Compound & Space group & Case & measured & Functional & Average volume per atom [Å³ per atom] \\
\hline
rhombohedral PbS₂O₆ & R-3, rhombohedral & - & - & r2SCANh & 17.3 \\
orthorhombic MnNbSi & Pnma, orthorhombic & - & MnNbSi (P-62m): volume 14.07 Å³/atom (diffraction) & DFT-r2SCAN & 14.1 \\
triclinic TlC₄Cl & P1, triclinic & - & - & r2SCAN+rVV10 & 17.2 \\
orthorhombic VLiCl₃ & Cmcm, orthorhombic & - & - & DFT-PBE & 27.0 \\
trigonal FeAs₂O₆ & P-31m, trigonal & - & - & r2SCAN+U & 10.2 \\
tetragonal Cu₂Pb₂CaTl₂O₈ & I4/mmm, tetragonal & - & - & DFT-r2SCAN & 14.1 \\
rhombohedral OsCsCl₆ & R-3, rhombohedral & - & - & DFT-HSE06 & 31.6 \\
Zr3Rh & Cmcm & - & - & DFT-r2SCAN & 20.9 \\
orthorhombic Tc₂NaTe₂I & Imm2, orthorhombic & - & - & r2SCAN+rVV10 & 34.7 \\
NaFe2Se2 & C2/m & - & - & DFT-r2SCAN & 19.8 \\
tetragonal Ga₃Ti₅ & I4/mcm, tetragonal & - & Ga3Ti5 (P63/mcm): volume 16.55 Å³/atom (diffraction) & DFT-PBE & 16.4 \\
orthorhombic Mg₂SiSe₄ & Pnma, orthorhombic & no spin & - & HSEsol & 22.9 \\
triclinic NaCs₂P₇ & P1, triclinic & - & - & HSEsol & 34.5 \\
NaAlO2 & P63/mmc & - & - & DFT-r2SCAN & 9.4 \\
tetragonal ZnCo₄GdSi₃ & P4/mmm, tetragonal & - & - & DFT-r2SCAN & 12.9 \\
Cs2AgAuCl6 & I4/mmm & - & volume 29.98 Å³/atom (diffraction) & DFT-r2SCAN & 29.7 \\